In the lab, BaZr0.5Sn0.5O3 (alloy, Pm-3m) shows a band gap of 4.2 eV (UV-vis diffuse reflectance at room temperature).
Q: What does r2SCAN give for cubic Ba2ZrSnO6 (Fm-3m, cubic)?
A: The calculated Eg is 4.79 eV.

Task: estimate the r2SCAN result for orthorhombic Ba3Sc(CO3)F7 (Cmcm, orthorhombic).
Answer: calculated Eg 5.61 eV

Task: estimate the r2SCAN result for trigonal SrPt2O6 (P-31m, trigonal).
Answer: calculated Eg 0.00 eV

Task: estimate the r2SCAN result for monoclinic Ni2GaS3 (Cc, monoclinic).
Answer: calculated Eg 0.00 eV

Task: estimate the r2SCAN result for orthorhombic Na2MgCl4 (Pbam, orthorhombic).
Answer: calculated Eg 5.80 eV

Task: estimate the r2SCAN result for triclinic AuIrF6 (P-1, triclinic).
Answer: calculated Eg 0.40 eV

Task: estimate the r2SCAN+U result for Sr2YFe3O8 (P4/mmm).
Answer: calculated Eg 1.55 eV

Q: What does r2SCAN give for SrHf(BO3)2 (R-3)?
A: The calculated Eg is 5.87 eV.

Task: estimate the r2SCAN result for hexagonal ThCu2 (P6/mmm, hexagonal).
Answer: calculated Eg 0.00 eV

As measured, SrAl4O7 (C2/c) has an optical gap of 5.11 eV (powder, doped with 15% Dy3+, combustion synthesis, UV absorption).
Q: What does r2SCAN give for orthorhombic SrAl4O7 (Pmn2_1, orthorhombic)?
A: The calculated Eg is 4.79 eV.

Task: estimate the r2SCAN+rVV10 result for Cs2CdBr2Cl2 (I4/mmm).
Answer: calculated Eg 3.42 eV

Q: What does r2SCAN+rVV10 give for monoclinic TaNi2Te3 (P2_1/m, monoclinic)?
A: The calculated Eg is 0.00 eV.